Within r2SCAN, TlYbBr₃ (#221) is found to have a B_0 of 27 GPa.
Ni₄Cu₅ (#139) was studied in EAM (force field), where its B_0 equals 132 GPa.
Ag2CoI4 (P-42m) (spins up-up-down) was studied in PBEsol, where its calculated bandgap energy equals 0.42 eV.
KSbSeTe (#160) was studied in PBEsol, where its m_e* equals 0.15 m_e.
Within r2SCAN+D3(BJ), Sn3S2Te4 (P3m1) is found to have a density of 5.884 g/cm^3, an average nearest-neighbour interatomic distance of 2.808 Å, an a-axis lattice constant of 3.963 Å, a length of lattice vector c of 19.31 Å and an average distance from the Sn site to its first coordination shell of 2.800 Å.
Within PBEsol, ZrV₂N (#65) is found to have a ΔH_f of -0.84 eV/atom.
MgSnP₂O₈ (#12) ((010) biaxial strain, ε = -1%) was studied in B3PW91, where its calculated minimum direct band gap equals 5.256 eV.
Within PBEsol+DMFT, Rb₃MnH₆ (#225) is found to have a calculated bandgap energy of 0.85 eV.
Within r2SCAN, triclinic CaGe₂O₅ ((010) biaxial strain, ε = +3%) is found to have a volume per atom of 11.9 Å³/atom. Experimentally, unstrained CaGe2O5 (P-1) has a volume of 11.35 Å³/atom (diffraction).
Pt₂B (#58) was studied in PET-OMat-S (machine-learned potential) (remark: without LO-TO splitting), where its highest Γ-point phonon frequency equals 595 cm^-1.
Within SOGGA11, C₈H₁₄O₄ (#1) (at 1.5 gigapascals) (remark: doubtful) is found to have a m_e* of 7.87 m_e.
Ta₂MnPd₉ (#139) (+2.4% [100] uniaxial strain, lateral dimensions fixed) was studied in HSE06 (remark: not the ground state), where its electronic DOS in a window of about ±0.4 eV centered on the Fermi energy equals 0.397 states/eV per atom, its spin polarization P close to the Fermi level equals 14.51 %, its largest local magnetic moment (spin contribution) equals 4.588 μB and its stress along the uniaxial loading direction (positive for tension) equals 7.119 GPa.
Ni₂AuIn (#123) ((100) biaxial strain, ε = +0.75%) was studied in r2SCAN, where its volume per atom equals 14.5 Å³/atom.
Within r2SCAN, beta-cristobalite SiO2 (I-42d) (+1.2% biaxial strain in the (100) plane) (remark: doubtful: two programs disagree under PBEsol) is found to have a m_h* (harmonic average over directions) of 2.831 m_e.
Within LDA, Cr₃Co (#223) (+1.6% [001] uniaxial strain, lateral dimensions fixed) is found to have a net magnetization of 0.20 μ_B/atom.
Within MACE-MPA-0+D3(BJ) (machine-learned potential), SrNiSO₆ (#149) is found to have a lowest optical phonon frequency at Γ (imaginary shown as negative) of 110.8 cm^-1.
Within PET-OMat-S (machine-learned potential), ZrTiFe₂Ir₂Ga₂ (#82) is found to have a volume per atom of 14.3 Å³/atom.
Within LDA, ZrTiSe4 (P2/m) is found to have a calculated bandgap energy of 0.00 eV.
Within PBEsol, gadolinium ditelluride (GdTe₂) (#129) (uniaxial [001] strain of +1%) (remark: doubtful) is found to have an electronic DOS in a window of about ±0.2 eV centered on the Fermi energy of 0.814 states/eV per atom.
La₂Pd₂Ag (#65) was studied in MACE-MPA-0 (machine-learned potential), where its lowest optical phonon frequency at Γ (imaginary shown as negative) equals 51.77 cm^-1.
Within PET-OMat-S (machine-learned potential), Ti₄NiAl₅ (#123) is found to have a lowest optical phonon frequency at Γ (imaginary shown as negative) of 86.07 cm^-1.
Within SevenNet-0 (machine-learned potential), Mg₂AgO₆I (#146) (R3 configuration, 62% heteroatomic pairs) is found to have an E − E(R3 order, 100% unlike pairs) of 88.37 meV/atom.
Al₂Sn₂O₇ (#15) was studied in r2SCAN, where its density equals 4.712 g/cm^3, its average nearest-neighbour interatomic distance equals 1.840 Å, its a-axis lattice constant equals 7.833 Å, its cell length b equals 7.207 Å, its length of lattice vector c equals 10.43 Å and its ∠(a, c) of the conventional cell equals 105.1 degrees.
Within HSE06, Ti5CuNi2 (P4/mmm) is found to have an electronic DOS in a window of about ±0.4 eV centered on the Fermi energy of 1.133 states/eV per atom.
Within PBEsol, ZrTa₂Ti₃Sn₃ (#38) (cell parameters taken from Hf₂ZrTi₃Sn₃) is found to have an electronic DOS in a window of about ±0.2 eV centered on the Fermi energy of 0.788 states/eV per atom, an arithmetic mean of the Voigt and Reuss shear moduli of 29.21 GPa, an E_Hill of 80.66 GPa, a VRH Poisson's ratio of 0.381, a longitudinal wave velocity of the polycrystalline aggregate of 4.160 km s⁻¹ and a shear sound speed (polycrystalline) of 1.825 km s⁻¹.
AgBiS (#1) was studied in PET-OMat-S (machine-learned potential) (remark: without LO-TO splitting), where its highest Γ-point phonon frequency equals 265 cm^-1.
Ca₂CrN₃ (#2) was studied in GAM, where its ΔH_f equals -0.49 eV/atom.
TlPbGeO₃F (#187) (at 15 gigapascals) was studied in TM, where its volume per atom equals 16.1 Å³/atom.
Within rMS-RPBEl, Ir₃RhPt₂ (#156) is found to have an electronic DOS in a window of about ±0.2 eV centered on the Fermi energy of 1.555 states/eV per atom.
Cs₂CdTiO₄ (#82) was studied in RPA@r2SCAN, where its ΔH_f equals -2.22 eV/atom.
Within LDA, RuSi₂ (#123) is found to have an elastic stiffness coefficient c13 of 114.2 GPa, an elastic stiffness coefficient c33 of 443.4 GPa, an elastic stiffness coefficient c44 of 79.45 GPa, a VRH Poisson's ratio of 0.274, a longitudinal wave velocity of the polycrystalline aggregate of 7.369 km s⁻¹ and a shear sound speed (polycrystalline) of 4.113 km s⁻¹.
Within MACE-MPA-0 (machine-learned potential), Zn₅SeTe₄ (#82) is found to have a lowest optical phonon frequency at Γ (imaginary shown as negative) of 60.96 cm^-1.